Task: estimate the r²SCAN result for a NiAl₅(110) slab [P4/mmm] (3.9 Å slab).
Answer: calculated bandgap energy 0.0 eV

Q: What does GGA-PBEsol give for a Mg₄NiCu(101) slab [P4/mcc] (8.0 Å slab)?
A: The calculated bandgap energy is 0.0 eV.

Q: What does GGA-PBEsol give for RbTl3Ta2S2Br10 [Pmm2]?
A: The calculated bandgap energy is 1.4 eV.

Task: estimate the HSEsol+SOC result for the (010) surface of ScBiO3 [P21/c] (11.1 Å film).
Answer: calculated bandgap energy 3.0 eV

Q: What does GGA-PBEsol give for a (100)-oriented film of InSnBi (approximately 9 Å thick, with Tl on the outermost In sites)?
A: The calculated bandgap energy is 0.0 eV.

Task: estimate the HSE06+D3 result for ordered CdI₁.₅Br₀.₅ [Pm].
Answer: calculated bandgap energy 3.4 eV

Q: What does PBEsol+SOC give for Ti₂Ni [I4/mmm]?
A: The calculated bandgap energy is 0.0 eV.

Task: estimate the HISS result for a Ge₂Si(001) slab [C2] (H-passivated thin film, t = 12.1 Å).
Answer: calculated bandgap energy 2.2 eV

Q: What does PBEsol+D3 give for an ultrathin sheet of In₂Al₂S₃Se?
A: The calculated bandgap energy is 2.2 eV.

Q: What does N12 give for Sn₂Ge₂STe₃ [P1̄]?
A: The calculated bandgap energy is 0.1 eV.

Task: estimate the r²SCAN result for a (11-20) film of KCuTe (about 11 Å thick (on the ordered crystal's own axes)).
Answer: calculated bandgap energy 1.6 eV

Q: What does HSE06+D3(BJ) give for TiTe₂ [P6₃mc]?
A: The calculated bandgap energy is 0.0 eV.
In experiments on TiTe2 (P-3m1), the band gap is 0 eV (metallic, no gap).

Q: What does HSE give for the (001) surface of LaCrF6 [Fm-3m] (12.6 Å film)?
A: The calculated bandgap energy is 4.8 eV.

Q: What does HSE give for an Y₂Fe₂CSn₂(010) slab [C2/m] (10.1 Å slab)?
A: The calculated bandgap energy is 0.0 eV.

Task: estimate the GW (G0W0@r2SCAN) result for LiAg₃Cd₂Ge₂Se₆Te₂ [P1].
Answer: calculated bandgap energy 0.9 eV

Task: estimate the HSE result for a SrLaPt₂P₂(112̄0) slab [P3̄m1] (6.2 Å slab).
Answer: calculated bandgap energy 0.0 eV

Task: estimate the vdW-DF3-opt1 result for a HfV₂Ga₄(101) slab [I4/mmm] (8.0 Å slab).
Answer: calculated bandgap energy 0.0 eV
In experiments on bulk HfV2Ga4 (I4/mmm), the band gap is 0 eV (a metal, no gap).

Q: What does HSE give for HfTiV₂O₈ [Pm]?
A: The calculated bandgap energy is 2.2 eV.

Q: What does r2SCAN+D3(BJ) give for RbLiGeF6 [P312]?
A: The calculated bandgap energy is 7.3 eV.

Q: What does GGA-PBEsol give for the (11-20) surface of CsSnSb [P63mc] (9.0 Å film)?
A: The calculated bandgap energy is 0.5 eV.

Task: estimate the TPSS result for Ti4Rh4As3P [P-43m].
Answer: calculated bandgap energy 0.9 eV

Task: estimate the GGA-PBEsol result for a Co₅Pt₄(110) slab [I4/mmm] (11.1 Å slab).
Answer: calculated bandgap energy 0.0 eV

Q: What does r2SCAN+rVV10 give for a Sc₃ZnAl₂(110) slab [P4/mmm] (9.3 Å slab)?
A: The calculated bandgap energy is 0.0 eV.

Task: estimate the HISS result for a BeZn₄S₅(112̄0) slab [R3m] (3.7 Å slab).
Answer: calculated bandgap energy 4.7 eV